| formula | symmetry | system | theory | remark | mean atomic volume [Å3/atom] | lab value |
|---|---|---|---|---|---|---|
| orthorhombic chromium orthovanadate | Cmcm | biaxially strained by +1.6% in the (010) plane | PET-OMat-S (machine-learned potential) | not the ground state | 12.5 | unstrained CrVO4 (Cmcm): volume 11.38 Å³/atom (diffraction) |
| ordered In₀.₅Ga₀.₅As₀.₅Sb₀.₅ | P222₁ | - | PET-OMat-S (machine-learned potential) | - | 29.8 | - |
| GaAlB2N4 | P3m1 | -0.75% biaxial strain in the (0001) plane | PBEsol | - | 8.3 | - |
| B₂Ba₂CaO₆ | C2/m | - | PBEsol | - | 13.6 | volume 13.76 Å³/atom (diffraction) |
| PbSrZr2O6 | Amm2 | - | MACE-MPA-0 (machine-learned potential) | - | 15.1 | - |
| MgO₆Sr₂Te | P4/mmm | at a pressure of 6 GPa | r2SCAN | - | 12.3 | - |
| C₂Ge₂Si₃Ta | P3m1 | - | PET-MAD-S 1.6 (machine-learned potential) | - | 14.4 | - |
| Ba₂LaCu₃O₇ (La-123) | Pmmm | at a pressure of 7.5 GPa | r2SCAN | - | 13.1 | - |
| Al₃NSb₂ | P3m1 | - | PBE | - | 23.0 | - |
| ordered Ga₀.₂₅Al₀.₇₅N | Pmc2₁ | Pmc21 ordered phase, 33% dissimilar pairs | MACE-MPA-0 (machine-learned potential) | - | 10.9 | - |
| IrPtGe2 | Pmn21 | at 9 GPa | PBEsol | - | 15.1 | - |
| CaTiO₃ (calcium titanium oxide) | R3m | - | PBE | - | 12.0 | CaTiO3 (Pnma): volume 11.17 Å³/atom (diffraction) |